DFT results

NbTaY₂O₈ (space group P2, monoclinic) (external pressure of 8 GPa) was studied in LDA, where its hole conductivity effective mass (directional harmonic mean) equals 1.797 m_0. GaIn₃As₂Sb₂ (space group R3m, rhombohedral) (+0.5% uniaxial deformation along [11-20]) was studied in GGA-PBE, where its average volume per atom equals 31.5 Å^3/atom. Measurements on Si0.5Ge0.5 (diamond-type random alloy, Fd-3m) find a highest zone-centre phonon of 490 cm⁻¹ (film, 300 K, Raman scattering). zincblende SiGe ((001) plane strained biaxially by -0.75%) was studied in GFN1-xTB (tight binding) (remark: without LO-TO splitting), where its highest optical phonon frequency at Γ equals 338 cm^-1. Within GGA-PBEsol, Ba2LaCu3O7 (space group Pmmm) (+1% uniaxial strain along [001]) is found to have an average volume per atom of 13.6 Å^3/atom.